Computed values

Crystal; Space group; System; Functional; Remark; Calculated band gap [eV]; experiment
cubic MgHg3Se4; P-43m, No. 215; fixed MgHg3S4 cell; r²SCAN+rVV10; -; 0.60; -
orthorhombic Ga3AlSb2As2; Pmm2, No. 25; -; HSE06; -; 0.79; -
Rb2MgCdF6; Fm-3m; +2.25% biaxial strain in the (001) plane, other dimensions held; HSE06; -; 7.15; -
delta-TaNO; -; -4.5% (001) biaxial strain, out-of-plane dimension fixed; HSE06; -; 2.93; unstrained TaNO (P21/c): band gap 2.5 eV
monoclinic CsKO2; C2/c, No. 15; -; SCAN+rVV10; -; 2.55; -
hexagonal Y2O3; P-3m1, No. 164; -; sX-LDA; -; 5.51; Y2O3 (Ia-3): band gap 5.6 eV (approximate)
Ca2PtAuP2; P-6m2; +1.5% biaxial strain in the (001) plane; HSE06; -; 0.00; -
cubic RhCuAs; F-43m, No. 216; -; HSE06; -; 0.00; -
tetragonal MoNb2W3; P4/mmm, No. 123; -; HISS+SOC; -; 0.00; -
orthorhombic HfAgZn2; Immm, No. 71; -; LDA; -; 0.00; -
Sn2Ge5Si; P3m1; -1.5% uniaxial strain along [0001]; HSE06; -; 0.00; -
rhombohedral CaSn2Br6; R-3m, No. 166; fixed CaPb2Br6 cell; PBE0; -; 3.43; -
orthorhombic PNO; I2_12_12_1, No. 24; -; HSEsol; -; 6.75; -
hexagonal LiBeAs; P6_3mc, No. 186; -; MS-B86bl; -; 1.55; -
Sr2AlNbO6; Fm-3m; -; DD-r²SCANH; -; 5.27; -
BCl; P42/nmc; -; r²SCAN+D3(BJ); -; 3.36; -
monoclinic K2SrNi2S4; C2/m, No. 12; -; PBEsol+DMFT; -; 0.00; -
orthorhombic Ca2HgF6; Immm, No. 71; -; AM05; -; 3.08; -
CuAu-ordered GaAlAs2; P-4m2; -0.75% biaxial strain in the (100) plane; GLLB-SC; -; 1.72; -
rhombohedral HgCdSe2; R3m, No. 160; fixed HgZnSe2 cell; HSE06; -; 0.64; -
tetragonal Mg2CdN2; I4/mmm, No. 139; fixed Mg2ZnN2 cell; HSE06; doubtful; 0.44; -
monoclinic BaTiS3; C2/m, No. 12; -; PBEsol; -; 0.00; BaTiS3 (quasi-1D hexagonal, P63cm): band gap 0.35 eV (polarised infrared transmission)
trigonal CaBi2O6; P-31m, No. 162; under biaxial strain of +1% in the (0001) plane; BLYP+D3(BJ); doubtful: it relaxed to a cell whose proportions differ from the given one's by over 8%; 0.20; -
orthorhombic BaPdZn2Ga; Imm2, No. 44; P = 2 GPa; LDA; -; 0.00; -